Calculated properties

lacunar spinel GaNb₄S₈, on the r2SCAN structure by HISS => calculated energy band gap 0.00 eV; vs measured: band gap 0.13 eV (cubic lacunar spinel, single crystal, 300 K, infrared reflectivity)
spinel FeCr₂O₄ by revPBE+D3 (remark: D3 may have made this false) => polycrystalline shear modulus G 55.0 GPa, Young's modulus of a randomly oriented polycrystal 150 GPa, isotropic transverse contraction ratio 0.362, C11 232 GPa, C12 157 GPa, C13 157 GPa; vs measured: shear modulus 104.9 GPa (chromite, spinel, single crystal, 298 K), C11 322 GPa (chromite, spinel, single crystal, 298 K), C12 143.7 GPa (chromite, single crystal, 298 K)
fluorite-type SrCl₂ (Fm3̄m, cubic) by LAK => ωTO(Γ) 151 cm-1; vs measured: zone-centre TO phonon 141 cm⁻¹ (fluorite, single crystal, infrared)
chalcopyrite LiInTe₂ by r2SCAN => cohesive energy (Ec) 2.91 eV/atom
HfAu2 (I4/mmm) by BLYP => atomic volume 19.8 Å3/atom
TeCl4 (C2/c) by HSE06 (remark: it relaxed far from the starting structure) => calculated minimum direct energy gap 4.17 eV
Cs₂HgSe₂ (Pbam, orthorhombic) by optB88-vdW => formation energy -0.95 eV/atom
T′-phase Nd₂CuO₄ by revPBE (remark: without LO-TO splitting) => highest-frequency Γ mode without LO–TO splitting 481 cm-1; vs measured: highest zone-centre phonon 511 cm⁻¹ (tetragonal T' structure, single crystal, infrared reflectivity)
CaMg₂Bi₂ (P3̄m1, trigonal) by revPBE => lattice constant a 4.833 Å, unit-cell parameter c 7.807 Å; vs measured: a = 4.724, c = 7.651 Å (173 K, diffraction)
chalcopyrite AgGaSe₂ (I4̄2d, tetragonal) by PBEsol => formation energy -0.41 eV/atom; vs measured: formation enthalpy -239.4 kJ/mol (298 K, EMF)
Fe₂MnSi (Fm3̄m, cubic) by PBE0 => formation energy 0.00 eV/atom
Nb5Ga3 (I4/mcm) by HSEsol => lattice constant a 10.226 Å, unit-cell parameter c 5.006 Å; vs measured: a = 10.32, c = 5.06 Å (W5Si3 type)
Mo₅Ge₃ (P6₃/mcm, hexagonal) by LDA => Mo spin moment 0.00 μB
kesterite Cu2ZnGeS4 (I-4), on the r2SCAN structure by r2SCANh => calculated energy band gap 1.71 eV; vs measured: band gap 2.25 eV (single crystal, spectroscopic ellipsometry at room temperature)
β-FeSe (P4/nmm, tetragonal) by r2SCAN+rVV10 => Fe spin moment 3.05 μB
RhSi (P2₁/c, monoclinic) by r2SCAN => atomic volume 13.2 Å3/atom; vs measured: volume 13.04 Å³/atom (diffraction)
NaAlGe (P4/nmm) by r2SCAN+D4 => lattice constant a 4.133 Å, unit-cell parameter c 7.322 Å; vs measured: a = 4.163, c = 7.415 Å (anti-PbFCl type, single crystal, single-crystal XRD)
CsSCN (Pnma, orthorhombic) by PBEsol => atomic volume 25.6 Å3/atom; vs measured: volume 26.31 Å³/atom (diffraction)
CdCl₂ (R3̄m, rhombohedral) by HSEsol => calculated energy band gap 5.07 eV; vs measured: band gap 6.4 eV (single crystal, near-normal-incidence reflectance)
LiAlSi₂O₆ (C2/c, monoclinic) by PBE => C33 253 GPa, C44 93.3 GPa, C66 67.7 GPa
zinc-blende CdSe (F-43m) by vdW-DF2 => lattice constant a 6.363 Å; vs measured: a = 6.05 Å (cubic, 300 K)
ferrite (Fe) by LDA => Fe spin moment 2.02 μB; vs measured: ordered moment 2.2 μB (for Fe, polarized neutron diffraction)
grossular (Ca₃Al₂Si₃O₁₂) by vdW-DF3-opt2 => lattice constant a 11.868 Å; vs measured: a = 11.867 Å (grossular (garnet))
rock-salt NaF (Fm-3m) by RPBE => static dielectric constant ε0 6.5; vs measured: static permittivity 5.08 (298 K)
hcp Mg by BEEF-vdW => polycrystalline shear modulus G 18.2 GPa, Young's modulus of a randomly oriented polycrystal 46.6 GPa, isotropic transverse contraction ratio 0.280, C11 61.0 GPa, C12 25.2 GPa, C13 21.0 GPa; vs measured: shear modulus 17.3 GPa (A3, 298 K), Young's modulus 44 GPa (hcp, 293 K), Poisson's ratio 0.28 (hcp), C11 60 GPa (hcp, single crystal), C12 26.2 GPa (hcp, single crystal, 298 K), C13 21.4 GPa (single crystal, 298 K, adiabatic, ultrasonic pulse)
B11 TiAg (P4/nmm, tetragonal) by r2SCAN-L => formation energy -0.04 eV/atom; vs measured: formation enthalpy -3.199 kJ/mol (powder, direct synthesis calorimetry)
ulexite (NaCaB₅O₆(OH)₆·5H₂O) by MS2 => atomic volume 8.6 Å3/atom; vs measured: volume 8.61 Å³/atom (diffraction)
wulfenite (PbMoO₄) (I4₁/a, tetragonal) by vdW-DF3-opt2 => atomic volume 15.0 Å3/atom; vs measured: volume 14.90 Å³/atom (diffraction)
EuCdGeSe4 (Ama2) by HSEsol => Eu spin moment 6.93 μB
sillenite Bi₁₂SiO₂₀, on the r2SCAN structure by PBEsol with ACBN0's U's => calculated energy band gap 3.60 eV; vs measured: band gap 3.2 eV (single crystal)
Ba3NiSb2O9 (P63mc) by PBE+D3 (remark: in its own antiferromagnetic order) => total magnetic moment per atom 0.00 μB/atom
MgZn2-type ScOs₂ by AM05 => atomic volume 16.2 Å3/atom